Calculated properties

Calculations on a freestanding sheet of tungsten disulfide with GFN1-xTB (tight binding) (remark: without LO-TO splitting) yield a highest Γ-point phonon frequency of 450 cm^-1. Calculations on CoPdPAs in Pmm2 with MACE-MPA-0 (machine-learned potential) (remark: doubtful: it relaxed to a cell whose proportions differ from the given one's by over 8%; without LO-TO splitting) yield a highest Γ-point phonon frequency of 285 cm^-1. With GFN1-xTB (tight binding), we obtain for SiGe3 in P3m1, trigonal (remark: without LO-TO splitting) a highest Γ-point phonon frequency of 324 cm^-1. With LDA, we obtain for zincblende SiGe (remark: without LO-TO splitting) a highest Γ-point phonon frequency of 409 cm^-1. Experimentally, Si0.5Ge0.5 (diamond-type random alloy, Fd-3m) has a highest zone-centre phonon of 490 cm⁻¹ (film, 300 K, Raman scattering). With PET-OMat-S (machine-learned potential), we obtain for SiNbTa2O8 in P-4m2, tetragonal (remark: without LO-TO splitting) a highest Γ-point phonon frequency of 672 cm^-1. Calculations on Ga5P3As2 in R3m, rhombohedral with PET-OMat-S (machine-learned potential) (remark: without LO-TO splitting) yield a highest Γ-point phonon frequency of 363 cm^-1. Calculations on wurtzite cadmium oxide in P6_3mc, hexagonal (+2% biaxial strain parallel to (0001)) with PBEsol (remark: without LO-TO splitting) yield a highest Γ-point phonon frequency of 398 cm^-1. As measured, unstrained CdO (rocksalt, Fm-3m) has a highest zone-centre phonon of 262 cm⁻¹ (infrared measurements). With SevenNet-l3i5 (machine-learned potential), we obtain for Ge3Si7 in Cm (remark: without LO-TO splitting) a highest Γ-point phonon frequency of 450 cm^-1. When Ge3Si7 (alloy, Fd-3m) is measured, the highest zone-centre phonon is 499 cm⁻¹ (film, Raman). With rev-vdW-DF2, we obtain for Cd2Ga2O5 in P-3m1, trigonal (pressurized to 4 GPa) (remark: without LO-TO splitting) a highest Γ-point phonon frequency of 521 cm^-1. With MACE-MPA-0 (machine-learned potential), we obtain for Y2ScAlO6 in R-3, rhombohedral (remark: without LO-TO splitting) a highest Γ-point phonon frequency of 679 cm^-1. Calculations on a freestanding sheet of carbon with PBEsol (remark: without LO-TO splitting) yield a highest Γ-point phonon frequency of 1579 cm^-1. Calculations on a freestanding sheet of titanium ditelluride with WC (remark: without LO-TO splitting) yield a highest Γ-point phonon frequency of 264 cm^-1. With MACE-MPA-0 (machine-learned potential), we obtain for PbTi2HfO6 in P4/mmm (remark: without LO-TO splitting) a highest Γ-point phonon frequency of 688 cm^-1. Calculations on GaAl2P3 in P3m1, trigonal (biaxially strained by -2.4% in the (0001) plane, cell otherwise fixed) with LDA (remark: without LO-TO splitting) yield a highest Γ-point phonon frequency of 470 cm^-1. Calculations on Cd2Zn2Se3Te in Pmm2, orthorhombic with Stillinger-Weber (force field) (remark: without LO-TO splitting) yield a highest Γ-point phonon frequency of 308 cm^-1. Calculations on a sheet of BiSbTe3 with PBE+D3 (remark: without LO-TO splitting) yield a highest Γ-point phonon frequency of 167 cm^-1. Calculations on CaF2-type nickel disilicide (ε = +3% along [001], all other strain components zero) with GFN1-xTB (tight binding) (remark: without LO-TO splitting) yield a highest Γ-point phonon frequency of 171 cm^-1. With SevenNet-0+D3(BJ) (machine-learned potential), we obtain for SrSc2ZrO6 in P4/mmm, tetragonal (remark: without LO-TO splitting) a highest Γ-point phonon frequency of 816 cm^-1. With WC, we obtain for NaLiAu2Se2 in P4mm, tetragonal (remark: without LO-TO splitting) a highest Γ-point phonon frequency of 219 cm^-1. Calculations on Ga4TeSe3 in P3m1 (+2.4% uniaxial strain along [11-20]) with r2SCAN+rVV10 (remark: without LO-TO splitting) yield a highest Γ-point phonon frequency of 302 cm^-1. Calculations on Tl2ClBr in P4/mmm, tetragonal with PET-MAD-S 1.6 (machine-learned potential) (remark: without LO-TO splitting) yield a highest Γ-point phonon frequency of 126 cm^-1. Calculations on ZnO in P42/mnm (+3% biaxial strain in the (001) plane) with r2SCAN (remark: without LO-TO splitting) yield a highest Γ-point phonon frequency of 586 cm^-1. Experimentally, unstrained ZnO (P63mc) has a highest zone-centre phonon of 551.7 cm⁻¹ (single crystal, 10 K, inelastic neutron scattering). Calculations on Zr2CS2 in I4/mmm, tetragonal with PBE+D3(BJ) (remark: without LO-TO splitting) yield a highest Γ-point phonon frequency of 522 cm^-1. Calculations on aluminum nitride with PBEsol (remark: without LO-TO splitting) yield a highest Γ-point phonon frequency of 715 cm^-1. When AlN (F-43m) is measured, the highest zone-centre phonon is 646 cm⁻¹ (film, infrared spectroscopic ellipsometry).